DFT results

r²SCAN+rVV10 run on In15Se14 in R-3, rhombohedral finished: E_form = -0.58 eV/atom
r2SCAN run on Ba2Ca3Si2N6 in P-1, triclinic finished: G-modulus = 31 GPa, Young modulus = 81 GPa
an estimate of Ce³⁺'s light (r²SCAN+U ΔSCF and a learned potential's force constants, scaled to measurement) run on Li4Ca3Si2N6 in C2/m, monoclinic finished: estimated Ce³⁺ 5d–4f photoluminescence (PL) energy = 2.08 eV
r²SCAN+rVV10 run on hcp elemental magnesium in P63/mmc, hexagonal finished: E_form = 0.00 eV/atom